Simulation summary

crystal & symmetry & method & remark & average volume per atom [A^3/atom] & measured \\
\hline
Mg$_2$ZnSiO$_5$ & Cmme, #67 & DFT-PBE & - & 10.8 & - \\
Na$_2$SiO$_3$ & Cmc2$_1$, #36 & SevenNet-l3i5 (machine-learned potential) & - & 13.3 & volume 12.58 Å³/atom (diffraction) \\
Sn3Se2S4 & P-1 & PBE+D3(BJ) & - & 23.5 & - \\
KRb3Bi8 & No. 115 & DFT-PBEsol & - & 35.8 & - \\
Pt$_2$CoNiCu$_4$Al$_8$ & Fmm2, #42 & DFT-PBE & - & 13.4 & - \\
HfGeO$_4$ & Cmmm, #65 & CHGNet 0.3.0+D3(BJ) (machine-learned potential) & - & 11.1 & HfGeO4 (I41/a): volume 10.34 Å³/atom (diffraction) \\
intermetallic Co$_4$Ag$_5$Sn$_3$ & P3m1, #156 & DFT-PBEsol & - & 15.6 & - \\
bct Sn & I4/mmm, #139 & MACE-MPA-0 (machine-learned potential) & doubtful: it relaxed to a cell whose proportions differ from the given one's by over 8% & 27.5 & volume 29.51 Å³/atom (diffraction) \\
BiSbSe$_2$Te & Cm, #8 & PET-MAD-S 1.6+D3(BJ) (machine-learned potential) & - & 29.7 & - \\
intermetallic ScAg$_2$Al & Fm$\bar{3}$m, #225 & DFT-PBEsol & - & 17.2 & volume 17.68 Å³/atom (diffraction) \\
intermetallic MgZn & Pmma, #51 & DFT (r2SCAN) & - & 17.3 & - \\
intermetallic LaSn$_4$ & Cmcm, #63 & DFT-PBEsol & - & 26.9 & - \\
Ge$_3$C & P$\bar{4}$m2, #115 & DFT-PBE & - & 17.5 & - \\
intermetallic Mo$_2$CoNi & Pmmm, #47 & SevenNet-l3i5 (machine-learned potential) & - & 13.1 & - \\
RbKH2In2B2P4O18 & P1 & DFT-PBE & - & 12.8 & - \\
FeSbS & P21/c & PET-OMat-S (machine-learned potential) & - & 16.6 & volume 16.59 Å³/atom (diffraction) \\